[PBE+D3(BJ)] Cs₃P (Fm3̄m, cubic), at 2 GPa: V/N = 36 Å3/atom
[PET-MAD-S 1.6 (machine-learned potential)] ordered W₀.₇₅Mo₀.₂₅O₃ (I4mm, tetragonal), at 12 GPa: V/N = 13 Å3/atom
[DFT-PBEsol] SnAuCuPd (Pmm2, orthorhombic), -3.6% (100) biaxial strain: V/N = 16 Å3/atom
[EAM (force field)] Ni₃PdCo₃Fe (P4̄m2, tetragonal): V/N = 12 Å3/atom
[DFT-PBE] Sn₆Cu₅Au (C2/m, monoclinic), -1.5% (010) biaxial strain: V/N = 20 Å3/atom
[DFT (LDA)] ordered Cd₀.₅Zn₀.₅S₀.₅Se₀.₅ (P3m1, trigonal), uniaxial strain ε = -0.8% along [0001]: V/N = 23 Å3/atom
[DFT-PBEsol] sodium manganese(III) oxide (NaMnO₂) (P1̄, triclinic), -3.6% (001) biaxial strain: V/N = 10 Å3/atom [lab value: unstrained NaMnO2 (C2/m): volume = 10.70 Å³/atom (diffraction)]
[DFT-PBEsol] BiLi₃S₃ (R3c, rhombohedral): V/N = 19 Å3/atom